First-principles data

Within LDA, Pd₂Zn₃ [P4/mmm, No. 123] (remark: without LO-TO splitting) is found to have a highest zone-center phonon frequency of 222 cm⁻¹. Within GGA-PBE, AgCuAl₂ [R3m, No. 160] ((112̄0)-plane biaxial strain: -2%) is found to have a volume of 15.3 Å³ per atom. Within PET-OMat-S (machine-learned potential), InGa2Sb3 [P3m1] is found to have a volume of 32.2 Å³ per atom. L12 Fe₃Ga was studied in GGA-PBE, where its density of states within about 0.2 eV of the Fermi level equals 0.462 states/eV per atom, its mean Fermi velocity equals 2.821 10⁵ m/s, its spin polarisation near the Fermi level equals -39.23 % and its largest spin moment on one atom equals 2.377 μB. In experiments on Fe3Ga (Fm-3m), the ordered moment is 1.5 μB (for Fe, 298 K, site A). Within optB86b-vdW, Ni₃In₂Sb₂ [Cm, No. 8] ((010)-plane biaxial strain: +3%) is found to have a density of states within about 0.2 eV of the Fermi level of 0.450 states/eV per atom. trigonal elemental selenium [P3₂21, No. 154] ((101̄0) biaxial strain, ε_∥ = +1.6%, ε_⊥ = 0) was studied in HSE06, where its calculated smallest direct gap equals 1.042 eV. In experiments on unstrained Se (P3221), the smallest direct gap is 1.95 eV (at an unstated temperature). InGa2Al2P5 [R3m] was studied in r²SCAN, where its volume equals 21.4 Å³ per atom. Within GGA-PBEsol, CuSn3 [P63/mmc] (on the lattice of CuIn3) is found to have a mean distance to the nearest neighbour of 2.820 Å and a mean distance from the Sn site to its 12 nearest neighbours of 3.190 Å. Within WC, In₃GaP₂As₂ [Cm, No. 8] ((010)-plane biaxial strain: -1.6%) is found to have a volume of 25.3 Å³ per atom. SnGeGaSb3Te8 [Pm] was studied in PET-MAD-S 1.6 (machine-learned potential) (remark: doubtful: it includes the strain energy of another functional's geometry), where its formation energy equals -0.04 eV per atom. GaAlO₃ [Cm, No. 8] was studied in GGA-PBE, where its volume equals 10.3 Å³ per atom. cubic CaTiO3 [Pm-3m] was studied in PET-MAD-S 1.6+D3(BJ) (machine-learned potential), where its bulk modulus equals 193 GPa. As measured, CaTiO3 (orthorhombic perovskite, Pnma) has a bulk modulus of 181 GPa (300 K, high-pressure XRD equation of state). W2Mo2SeTe7 [P3m1] (+1.2% shear strain between [1-100] and [0001]) was studied in rev-vdW-DF2, where its calculated band gap equals 0.53 eV. Ba2HfPbO6 [P4/mmm] (-1.2% uniaxial strain along [001]) was studied in GGA-PBE, where its volume equals 15.4 Å³ per atom. BaTiO₂S [P4/mmm, No. 123] was studied in MACE-MPA-0 (machine-learned potential), where its lowest optical phonon at the zone centre (negative if imaginary) equals -364.5 cm⁻¹. A two-dimensional crystal of Ga₄Se₃S (strained -0.5% along both in-plane axes) was studied in SCAN, where its mean electron effective mass equals 0.30 electron masses. Within PBE+U, K₂Fe₂ZnO₄ [C2/c, No. 15] is found to have a volume of 15.7 Å³ per atom. Within GGA-PBE, Cs₂Mg₂SbBi [P4mm, No. 99] is found to have a lowest optical phonon at the zone centre (negative if imaginary) of 47.29 cm⁻¹. SrCaVO₄ [I4mm, No. 107] (shear strain of +6.75% between the [001] and [110] directions) was studied in MACE-MPA-0 (machine-learned potential), where its energy relative to the unstrained cell equals 11.52 meV/atom and its shear stress equals 4.228 GPa. Within mBJ, Mg2GeSiN4 [Pc] (+3.6% uniaxial strain along [100]) is found to have a calculated smallest direct gap of 4.744 eV. Within PW91, Fe₂Co₇Ni [P3m1, No. 156] ((0001)-plane biaxial strain: +4.5%) is found to have a net magnetic moment of 1.73 μB per atom. PdPtGeSi [Pm] was studied in PET-OMat-S (machine-learned potential) (remark: without LO-TO splitting), where its highest zone-center phonon frequency equals 367 cm⁻¹. Within GGA-PBEsol, Li₂InGaO₄ [C2/m, No. 12] is found to have a volume of 9.9 Å³ per atom. A two-dimensional crystal of GaSe (gallium monoselenide) was studied in HSE06, where its calculated smallest direct gap equals 3.166 eV. SiO₂ (silicon(IV) oxide) [P1, No. 1] ((001)-plane biaxial strain: +1%) was studied in PET-MAD-S 1.6 (machine-learned potential), where its volume equals 17.2 Å³ per atom. Experiment gives unstrained SiO2 (P1) a volume of 14.74 Å³/atom (diffraction). MnCoS [P4/nmm, No. 129] was studied in GGA-PBEsol, where its density of states within about 0.4 eV of the Fermi level equals 0.719 states/eV per atom, its spin polarisation near the Fermi level equals -10.51 % and its largest spin moment on one atom equals 3.310 μB. Within TASK, HfZr2TiO8 [I-42m] is found to have a mean electron effective mass of 3.27 electron masses. Within r²SCAN, CuPt-ordered In₂AsSb [R3m, No. 160] (remark: doubtful: it includes the strain energy of another functional's geometry) is found to have a formation energy of -0.30 eV per atom. Within revPBE, Ta [Fm-3m] is found to have a density of states within about 0.2 eV of the Fermi level of 1.196 states/eV per atom and a mean Fermi velocity of 5.599 10⁵ m/s. K₂PtH₆ (potassium hexahydridoplatinate(IV)) [Fm3̄m, No. 225] was studied in GGA-PBE, where its formation energy equals -0.41 eV per atom. Within r2SCAN+rVV10, SnMoS₄ [P6̄m2, No. 187] ((0001)-plane biaxial strain: +1.5%) is found to have a volume of 20.6 Å³ per atom. Within r²SCAN, Hf₂ZrTiO₈ [P2, No. 3] (-0.8% [001] uniaxial strain) is found to have a calculated band gap of 3.44 eV.